Experimentally, unstrained Cu2GeSe3 (Imm2) has a band gap of 0.78 eV. At the DFT (PBEsol) level, orthorhombic copper germanium selenide (space group Imm2, orthorhombic) ((001) in-plane biaxial strain of +0.5%) shows a calculated energy gap of 0.00 eV.
At the r2SCAN meta-GGA level, BeZnSeTe (space group R3m, rhombohedral) (uniaxial strain ∥ [1-100]: +3%) shows a calculated energy gap of 1.74 eV.
As measured, BeS (F-43m) has a band gap of 5.5 eV. According to GW (G₀W₀@PBEsol), zinc-blende BeS (space group F-43m) has a calculated energy gap of 4.41 eV.
At the evGW@r2SCAN level, Ba4SeS3I4 (space group C2, monoclinic) shows a calculated energy gap of 3.51 eV.
At the HSE06 hybrid DFT level, Ni5GeAl (space group P4/mmm) (remark: doubtful: it relaxed to a cell whose proportions differ from the given one's by over 8%) shows a calculated energy gap of 0.00 eV.
At the DD-r2SCANH level, BaCa2F6 (space group Immm, orthorhombic) (at the lattice parameters of BaPb2F6) shows a calculated energy gap of 11.53 eV.
According to HSE06 hybrid DFT, Ca2CdO3 (space group Immm) has a calculated energy gap of 2.15 eV.
At the WC level, Zn4Mg2Se4TeS (space group Cm, monoclinic) shows a calculated energy gap of 0.73 eV.